Within DFT (r2SCAN), the lithium barium indium telluride LiBa2InTe3 (Cmce, orthorhombic) is found to have a net magnetic moment μ of 0.00 μB per atom. Sr4Mg2Sb2S3 (P-3m1) was studied in r2SCAN+rVV10, where its mass per unit volume equals 3.92 g/cc, its formation energy with respect to competing phases equals 46 meV atom⁻¹ and its E_coh equals 4.12 eV/atom. Within DFT (r2SCAN), the (0001) surface of hafnium zirconium mercury carbide Hf2Zr2Hg2C3 (P-3m1, trigonal) is found to have a surface energy σ of 0.65 J/m². Al6 Ba4 O12 Te1 (I-43m, cubic) was studied in DFT (r2SCAN), where its atomic volume equals 19.3 A^3/atom. Within r2SCAN+rVV10, C2 S2 Si3 (P-4m2, tetragonal) is found to have a theoretical band gap of 0.49 eV. Within DFT (r2SCAN), H1 In2 K5 N1 Na1 S5 (P1, triclinic) is found to have an atomic volume of 26.9 A^3/atom. Within hybrid DFT (HSE06), Mg10Ni3O16 (C2/m) (no spin) is found to have a theoretical band gap of 3.14 eV. Fe2W4O11Te2 (Cmmm) was studied in DFT (r2SCAN), where its bulk modulus B equals 117 GPa. Within r2SCAN+rVV10, Li3TlGa2O6 (Pmc21) is found to have a ΔEf of -1.90 eV/atom. Within DFT (r2SCAN), SmNi3Ge3 (I4/mmm) is found to have an atomic volume of 15.1 A^3/atom. Measurements on SmNi3Ge3 (I4/mmm) find a volume of 14.84 Å³/atom (diffraction). PdAg2 (I4/mmm) was studied in r2SCAN+rVV10, where its ΔEf equals -0.06 eV/atom. Within DFT (r2SCAN), the magnesium indium antimonide Mg5InSb4 (Cm, monoclinic) is found to have an atomic volume of 27.0 A^3/atom. ordered Sr0.5Ca0.5HfO3 (P42mc, tetragonal) was studied in r2SCAN+rVV10, where its ΔEf equals -3.71 eV/atom. Ba1 Os2 S1 Sn1 Y1 Zr3 (P4/nmm, tetragonal) was studied in DFT (r2SCAN) (remark: the magnetic order is undecided), where its maximum atomic magnetic moment μ_max equals 0.07 Bohr magnetons, its saturation magnetization equals 0.02 T, its magnitude of the spin polarization at the Fermi level equals 27 % and its energy gain of the FM state over the most stable alternative spin configuration equals 0.0 meV per magnetic atom. Within DFT (r2SCAN), the potassium cadmium hydride K2CdH4 (Pnma, orthorhombic) is found to have a ΔEf of -0.23 eV/atom. ordered Hf0.5Ti2.5N2 (C2/m, monoclinic) was studied in DFT (r2SCAN), where its mass per unit volume equals 6.68 g/cc, its formation energy with respect to competing phases equals 78 meV atom⁻¹, its E_coh equals 6.49 eV/atom and its DOS at EF equals 0.51 per eV per atom.